Simulation summary

SevenNet-l3i5 (machine-learned potential) run on tetragonal LaCoAs (I4_1md, tetragonal) finished: formation energy per atom = -0.88 eV atom⁻¹
DFT-PBEsol run on Na2AuH5 (I4mm) finished: formation energy per atom = -0.15 eV atom⁻¹
hybrid DFT (HSE06) run on trigonal Sn2In2STe4 (P-3m1, trigonal) (remark: doubtful: it includes the strain energy of another functional's geometry) finished: formation energy per atom = -0.32 eV atom⁻¹
BEEF-vdW run on tetragonal LaAgIn3 (I4mm, tetragonal) finished: formation energy per atom = -0.31 eV atom⁻¹
DFT-PBEsol run on orthorhombic CrPdFe2Ni2 (Imm2, orthorhombic) (remark: not the ground state; doubtful: two programs disagree under PBEsol) finished: formation energy per atom = 0.08 eV atom⁻¹
r²SCAN+D3(BJ) run on K2TeO4 (I4/mmm) finished: formation energy per atom = -1.60 eV atom⁻¹
DFT-PBEsol run on monoclinic MgZn4Te2Se3 (Cm, monoclinic) finished: formation energy per atom = -0.65 eV atom⁻¹
AM05 run on CaGeIn4Se8 (R3m) (remark: doubtful: it includes the strain energy of another functional's geometry) finished: formation energy per atom = -0.60 eV atom⁻¹
hybrid DFT (HSE06) run on tetragonal LaRuGeN (P4/nmm, tetragonal) finished: formation energy per atom = -0.87 eV atom⁻¹
SevenNet-l3i5 (machine-learned potential) run on tetragonal NiAg2SnTe4 (I-42m, tetragonal) finished: formation energy per atom = -0.12 eV atom⁻¹
DFT (LDA) run on CoNi2Si3P6 (C2) (remark: doubtful: it includes the strain energy of another functional's geometry) finished: formation energy per atom = -0.29 eV atom⁻¹
optPBE-vdW run on GaB4P4Sb (Imm2) finished: formation energy per atom = -0.10 eV atom⁻¹
r²SCAN+D3(BJ)-ATM+SOC run on Ta4GaGeC2 (P-6m2) finished: formation energy per atom = -0.58 eV atom⁻¹
DFT-PBEsol run on Y2CuNi (P4/mmm) finished: formation energy per atom = -0.29 eV atom⁻¹
OFR2 run on tetragonal CaRhAl5 (P4/mmm, tetragonal) finished: formation energy per atom = -0.47 eV atom⁻¹
DFT (r2SCAN) run on tetragonal BeHgZn2Te4 (P-4m2, tetragonal) finished: formation energy per atom = -0.42 eV atom⁻¹
WC run on trigonal IrAl (P3m1, trigonal) finished: formation energy per atom = -0.38 eV atom⁻¹; vs observed: IrAl (Pm-3m): formation enthalpy = -185 kJ/mol (give or take 0.018, by direct synthesis calorimetry)
r²SCAN+rVV10 run on TiRu2NiAl2 (Cmmm) finished: formation energy per atom = -0.78 eV atom⁻¹
hybrid DFT (HSE06) run on hexagonal Zr6ZnP2 (P-62m, hexagonal) (remark: doubtful: it includes the strain energy of another functional's geometry) finished: formation energy per atom = -0.83 eV atom⁻¹
DFT-PBEsol run on monoclinic Ba2Ag5SbSe5S (Cm, monoclinic) finished: formation energy per atom = -0.69 eV atom⁻¹
DFT (r2SCAN) run on orthorhombic Cu2Ir (Cmcm, orthorhombic) finished: formation energy per atom = 0.14 eV atom⁻¹
DFT (LDA) run on KScTe2 (P63/mmc) finished: formation energy per atom = -1.28 eV atom⁻¹
SOGGA11 run on tetragonal Rb2HgSe2 (I4/mmm, tetragonal) (remark: doubtful: it includes the strain energy of another functional's geometry) finished: formation energy per atom = -0.74 eV atom⁻¹
MACE-MPA-0 (machine-learned potential) run on tetragonal AuCu5Ga2 (I4/mmm, tetragonal) finished: formation energy per atom = -0.09 eV atom⁻¹
DFT-PBEsol run on tetragonal ZrAgGe2 (P4/nmm, tetragonal) finished: formation energy per atom = -0.47 eV atom⁻¹
DFT (r2SCAN) run on CaRhNiSi2 (I-4m2) finished: formation energy per atom = -0.82 eV atom⁻¹
DFT (r2SCAN) run on orthorhombic Ti3PtN (Pmmm, orthorhombic) finished: formation energy per atom = -1.20 eV atom⁻¹
r²SCAN+SOC run on hexagonal SrLiAs (P-6m2, hexagonal) finished: formation energy per atom = -1.13 eV atom⁻¹
hybrid DFT (HSE06) run on orthorhombic LaYMn2Ru2P4 (C222, orthorhombic) finished: formation energy per atom = -0.75 eV atom⁻¹
DFT-PBEsol run on Mo2CuRuNi2Ga2 (C222) finished: formation energy per atom = -0.06 eV atom⁻¹
DFT (r2SCAN) run on tetragonal LuBiV2O8 (I-4, tetragonal) finished: formation energy per atom = -2.67 eV atom⁻¹
AM05 run on Ni10SnSi (C2/m) (remark: doubtful: it includes the strain energy of another functional's geometry) finished: formation energy per atom = -0.22 eV atom⁻¹